Computed values

Calculations on Ag₃TaS₄ [Pmn2₁] with DFT-HSE06 yield a calculated band gap of 2.35 eV. Calculations on ThMo₆S₈ [R3̄] with DFT-HSE06 yield a calculated band gap of 1.40 eV. Calculations on Ba2AuP [Fm-3m] with r2SCANh yield a calculated band gap of 1.24 eV. With HSE06+D3, we obtain for (S₁₂)(CO₂) [R3̄m] a calculated band gap of 3.47 eV. Calculations on Pt2TiO6 [P42/mnm] with DFT-HSE06 yield a calculated band gap of 2.09 eV. Calculations on LiSc₂CoC₄ [Immm] with DFT-r2SCAN yield a calculated band gap of 0.00 eV. With DFT-HSE06, we obtain for GeB₂O₅ [P2₁/c] a calculated band gap of 5.71 eV. With DFT-HSE06, we obtain for ScWO4 [C2/m] a calculated band gap of 1.94 eV. With DFT-HSE06, we obtain for BaLa₃LuSi₃O₁₃ [P6₃] a calculated band gap of 6.52 eV. Calculations on Hf2Ti3GeO12 [Pc] with DFT-HSE06 yield a calculated band gap of 4.81 eV. Calculations on Os4Al4Ge3 [P-4c2] with DFT-HSE06 yield a calculated band gap of 1.33 eV. With r2SCAN+U, we obtain for MnRhO₄ [I4₁md] a calculated band gap of 0.00 eV. With DFT-HSE06, we obtain for WSbOF₉ [P4/n] a calculated band gap of 6.10 eV. With DFT-HSE06, we obtain for Lu₂MgTiO₆ [P2₁/c] a calculated band gap of 5.01 eV. With DFT-HSE06, we obtain for CdAs [Pbca] a calculated band gap of 0.63 eV. With DFT-HSE06, we obtain for Cs3BiTe3 [C2/c] a calculated band gap of 1.93 eV. With DFT-r2SCAN, we obtain for ThCoSb [F4̄3m] a calculated band gap of 0.77 eV. With DFT-HSE06, we obtain for CsGaSb₄ [Pnma] a calculated band gap of 0.89 eV. Calculations on ordered Ba₀.₇₅Sr₀.₂₅O [I4/mmm] with DFT-HSE06 yield a calculated band gap of 3.49 eV. Calculations on (Se4)(SO3F)2 [P-1] with HSE06+D3 yield a calculated band gap of 1.76 eV. With DFT-HSE06, we obtain for Ba3ZrSnO6 [R-3c] a calculated band gap of 2.21 eV. Calculations on Zn₃TeS₂ [Cc] with DFT-HSE06 yield a calculated band gap of 2.58 eV. With DFT-HSE06, we obtain for Cs₈TlPb₆BiO₁₂ [P1] a calculated band gap of 2.32 eV. Calculations on Ca₃WO₆ [P2₁/c] with r2SCAN+U yield a calculated band gap of 3.74 eV. Measurements on Ca3WO6 (P21/c) find a band gap of 3.6 eV (powder, diffuse reflectance). With an optimally tuned hybrid with spin-orbit coupling, we obtain for GeO₂ [Pbcn] a calculated band gap of 4.91 eV. Experiment gives GeO2 (rutile, P42/mnm) a band gap of 4.68 eV (10 K, optical absorption). With DFT-HSE06, we obtain for Cs₂Al₂GeTeO₉ [P2₁/m] a calculated band gap of 4.67 eV. With DFT-HSE06, we obtain for RbK₂TbV₂O₈ [P3̄m1] (remark: 4f levels left out) a calculated band gap of 4.98 eV. Calculations on BaMgHgSb₂ [Pnma] with HSE06+D3 yield a calculated band gap of 0.56 eV. With an optimally tuned hybrid with spin-orbit coupling, we obtain for Zn3Si2O7 [P21] a calculated band gap of 6.65 eV. With DFT-HSE06, we obtain for CaLaAs₂ [P6₃/mmc] a calculated band gap of 0.77 eV. Calculations on K4Pr2Se3S4 [P2] with DD-r2SCANH (remark: 4f levels left out) yield a calculated band gap of 2.18 eV. Calculations on CaTiCl6 [R-3] with r2SCAN+U+rVV10 yield a calculated band gap of 2.49 eV.